compound  symmetry  case  theory  volume [Å³/atom]  experiment
monoclinic Na<sub>2</sub>SnCAsO<sub>7</sub>  P2<sub>1</sub>/m, monoclinic  -  MACE-MPA-0 (machine-learned potential)  15.1  -
InGa3O6  R3  +1.2% uniaxial strain along [0001]  PET-OMAD-S (machine-learned potential)  10.5  -
trigonal In<sub>2</sub>BAs<sub>3</sub>  P3m1, trigonal  [0001] axis strained uniaxially by +1%  DFT (PBEsol)  23.2  -
cubic WGe  P2<sub>1</sub>3, cubic  -  MACE-MPA-0 (machine-learned potential)  15.6  -
trigonal CdGeSb2Te5  P3m1  under biaxial strain of -1% in the (0001) plane  rev-vdW-DF2  30.0  -
tetragonal MoWO<sub>5</sub>  I4mm, tetragonal  -  rev-vdW-DF2  17.7  -
tetragonal RbKCl<sub>2</sub>  P4/mmm, tetragonal  -  DFT (PBE)  35.2  -
orthorhombic HfTiV<sub>2</sub>O<sub>8</sub>  Cmm2, orthorhombic  -2% (010) biaxial strain  DFT (r2SCAN)  10.2  -
tetragonal La<sub>2</sub>TiAlSe<sub>6</sub>  P4/mmm, tetragonal  -  DFT (PBEsol)  23.4  -
trigonal Sn<sub>5</sub>Si<sub>3</sub>  P3m1, trigonal  -  DFT (PBEsol)  28.7  -
cubic LiH  Fm-3m, cubic  -  optB88-vdW  8.1  volume = 8.16 Å³/atom (diffraction)
Ta  Im-3m  -  revPBE  18.5  volume = 18.06 Å³/atom (diffraction)
rhombohedral GeSi<sub>3</sub>C  R3m, rhombohedral  +2.4% (0001) biaxial strain  DFT (PBE)  17.6  -
trigonal WZrSe<sub>3</sub>Te  P3m1, trigonal  -  rev-vdW-DF2  23.9  -
rhombohedral K<sub>2</sub>ReCl<sub>3</sub>Br<sub>3</sub>  R3m, rhombohedral  -  MACE-MPA-0 (machine-learned potential)  31.6  -
tetragonal NaBiTi<sub>2</sub>O<sub>6</sub>  P4mm, tetragonal  -  DFT (PBEsol)  12.2  -